DFT results

Compound; Symmetry; Case; Functional; Remark; Result; experimental value
CoNiSi; Pnma, no. 62; -; r2SCAN meta-GGA; -; energy of formation -0.4 eV/atom; -
SiO2: α-quartz with 1 O and 1 H added, in charge state +1, structure cfa04f; -; -; our DFT code (PBEsol); -; energy from the start 0.32 eV; -
Ba2Rh; Fm-3m; -; r2SCAN+rVV10; -; computed band gap 0.0 eV; -
CuSiBS4(102) surface; I-4, no. 82; -; HSE06, with the vacuum from r2SCAN+rVV10; -; "ionisation energy by HSE06 6.29 eV; electron affinity by HSE06 at the most stable face 3.99 eV"; -
Y2Al2C3; R-3m; -; r2SCAN meta-GGA; -; net moment 0.0 μB/atom; -
Fe2PdAs2Se4; P21/c, no. 14; -; r2SCAN+rVV10; -; "density 7.37 g/cm³; energy above competing phases 100 meV/atom; cohesive energy 3.72 eV/atom; states at Fermi level 0.32 per eV per atom"; -
AgTaO3; R-3c; -; r2SCAN+rVV10; -; "density 9.32 g/cm³; energy above competing phases -7 meV/atom; cohesive energy 6.28 eV/atom"; AgTaO3 (perovskite type): density 9.244 g/cm³ (X-ray cell volume)
LiMgI3; P-31m; (10-10) surface; r2SCAN+rVV10; perhaps lowered by a distortion; surface energy 0.1 J/m2; -
NaSiBO4; I-4, no. 82; -; r2SCAN meta-GGA; -; computed band gap 6.7 eV; -
Bi(IO3)2Cl; P-3, no. 147; -; vdW-DF3-opt2; -; net moment 0.0 μB/atom; -
chalcopyrite CuGaS2; -; -; an optimally tuned hybrid with spin-orbit coupling; -; computed band gap 2.3 eV; band gap 2.4 eV (chalcopyrite, 300 K)
Y2Sn; P63/mmc; (10-12) surface; r2SCAN meta-GGA; -; work function 3.3 eV; -
LuAc2Mg; Fm-3m, no. 225; -; r2SCAN meta-GGA; -; net moment 0.0 μB/atom; -
HfZrO2; P-6, no. 174; -; HSE06 hybrid DFT; -; computed band gap 0.2 eV; -
CsNdTe4; P4/nbm, no. 125; -; r2SCAN+rVV10; -; energy of formation -1.2 eV/atom; -
AcAl2; P4/nmm, no. 129; -; r2SCAN meta-GGA; -; "largest atomic moment 0.21 μB; magnetisation 0.11 T; size of the spin polarisation at Fermi level 2 %"; -
NbC on 14 monolayers of aluminum nitride on GaN at a strain of −2%; -; -; DFT (PBEsol); planes in order from the GaN; "sheet density 19.4 10¹²/cm²; mean barrier height 1.89 eV; least buckling of a nitride plane 0.59 Å; depth of the electron gas 11.9 Å; subband splitting 0.323 eV"; -
Ca2Ni2Al; C2/c; -; r2SCAN meta-GGA; -; "density 3.83 g/cm³; cohesive energy 3.70 eV/atom; states at Fermi level 0.45 per eV per atom"; -
LiBa2I5(001) surface; I4/mcm, no. 140; -; r2SCAN+rVV10; -; ionization energy 5.3 eV; -
NbC on 2.4 nm HfO2 and 0.7 nm SiO2, cap plane with 1 Al, oxygen plane with 3 vacant, contact plane with 4 vacant, second plane with 1 N; -; -; our DFT code (PBE); -; "threshold voltage 0.691 V; log10 of the gate leakage -9.40 A/cm²; channel charge 0.348 10¹²/cm²; effective work function 4.90 eV; work of separation 8.31 J/m²"; -
chalcopyrite-type CuPN2; -; -; r2SCAN+rVV10; -; "density 5.36 g/cm³; energy above competing phases -14 meV/atom; cohesive energy 4.64 eV/atom"; -
O1-LiTiS2(10-10) surface; -; -; DFT (PBE); -; surface energy 0.6 J/m2; -
KPt3Si; Pm-3m, no. 221; -; r2SCAN+rVV10; -; net moment 0.0 μB/atom; -
Ce2Hf4W9Re3; P-3m1; -; DFT (PBE); -; net moment 0.0 μB/atom; -
NdNi2SnSb; P4/nmm, no. 129; -; r2SCAN meta-GGA; -; "density 8.53 g/cm³; energy above competing phases 11 meV/atom; states at Fermi level 0.43 per eV per atom"; -
PuNiSi3; P2/m, no. 10; -; r2SCAN meta-GGA; -; energy of formation -0.6 eV/atom; -
Rb3RaH5; P-3m1; -; r2SCAN meta-GGA; -; energy of formation -0.3 eV/atom; -
SnS, doped with 10^20.11 cm⁻³ Na, grown at 600 °C with anion share 0.3; -; -; VASP (PBEsol with hybrid band edges); -; "log10 of the holes per cm³ 20.10; acceptor level 0.00140 eV; log10 of the compensating charge per cm³ 18.09; log10 of the solubility per cm³ 20.18; supersaturation -0.0295 eV"; -
WS2: monolayer WS2 with 1 S and 3 H added, structure f57de7; -; -; our DFT code (PBEsol); -; energy from the start -1.78 eV; -
tetragonal YNbO4; -; -; BEEF-vdW; -; volume 13 Å³/atom; YNbO4 (C2/c): volume 12.36 Å³/atom (diffraction)
MgPtP; Pnma; -; DFT (PBEsol); -; energy of formation -0.7 eV/atom; -
Te–Al pair in 4-µm-thick silicon with a doping concentration of 5×10¹⁴ cm⁻³; -; -; VASP (PBE, one k-point); -; "first level above the valence edge 0.834 eV; last level's depth under the conduction edge 0.321 eV; log10 of the dark current -19.3 A/cm²"; -